Simulation summary

B2 CoAl (Pm-3m), -0.5% biaxial strain in the (110) plane; DFT-PBE (remark: without LO-TO splitting); maximum zone-center phonon frequency (no LO-TO splitting) 336 1/cm
TiVSi$_{4}$ (Amm2); PET-OMat-S (machine-learned potential) (remark: without LO-TO splitting); maximum zone-center phonon frequency (no LO-TO splitting) 455 1/cm
gamma-CuBr (F-43m), -0.8% uniaxial strain along [110]; GFN1-xTB (tight binding) (remark: without LO-TO splitting); maximum zone-center phonon frequency (no LO-TO splitting) 170 1/cm; vs measured: unstrained CuBr (F-43m): highest zone-centre phonon = 135 cm⁻¹ (77 K, inelastic neutron scattering)
ordered Ge$_{0.25}$Si$_{0.75}$ (P2$_{1}$/m), P = 1.5 GPa; DFT-PBE (remark: without LO-TO splitting); maximum zone-center phonon frequency (no LO-TO splitting) 496 1/cm; vs measured: Ge0.25Si0.75 (diamond-type random alloy, Fd-3m): highest zone-centre phonon = 502 cm⁻¹ (film, 300 K, Raman scattering)
Al$_{7}$P$_{2}$As$_{5}$ (R3m); PET-OMAD-S (machine-learned potential) (remark: without LO-TO splitting); maximum zone-center phonon frequency (no LO-TO splitting) 441 1/cm
CO$_{2}$ (carbon dioxide) (P6$_{2}$22); DFT-PBEsol (remark: without LO-TO splitting); maximum zone-center phonon frequency (no LO-TO splitting) 1243 1/cm; vs measured: CO2 (alpha-CO2 (cubic), Pa-3): highest zone-centre phonon = 2344 cm⁻¹ (film, 65 K, infrared transmission spectroscopy)
NbC (columbium carbide) (P$\bar{6}$m2), lattice parameters set to WC values; DFT-PBE (remark: without LO-TO splitting); maximum zone-center phonon frequency (no LO-TO splitting) 619 1/cm; vs measured: unstrained NbC (Fm-3m): zone-centre TO phonon = 17 THz (zone-centre optical mode, TO and LO not distinguished)
PbOS (P4/nmm); PBE+D3(BJ) (remark: without LO-TO splitting); maximum zone-center phonon frequency (no LO-TO splitting) 494 1/cm
ordered W$_{0.25}$Mo$_{0.75}$N (P$\bar{6}$m2); MACE-MPA-0 (machine-learned potential) (remark: without LO-TO splitting); maximum zone-center phonon frequency (no LO-TO splitting) 621 1/cm
CsCl-type rubidium bromide, +0.75% [110] uniaxial strain; DFT-PBEsol (remark: without LO-TO splitting); maximum zone-center phonon frequency (no LO-TO splitting) 78 1/cm; vs measured: RbBr (Fm-3m): highest zone-centre phonon = 88 cm⁻¹ (film, far-infrared transmission)
ScTlF$_{4}$ (P4/mmm); DFT-PBEsol (remark: without LO-TO splitting); maximum zone-center phonon frequency (no LO-TO splitting) 514 1/cm
ordered W$_{0.5}$Mo$_{0.5}$S$_{2}$, freestanding sheet, +0.5% in-plane biaxial strain; MACE-MPA-0+D3(BJ) (machine-learned potential) (remark: without LO-TO splitting); maximum zone-center phonon frequency (no LO-TO splitting) 448 1/cm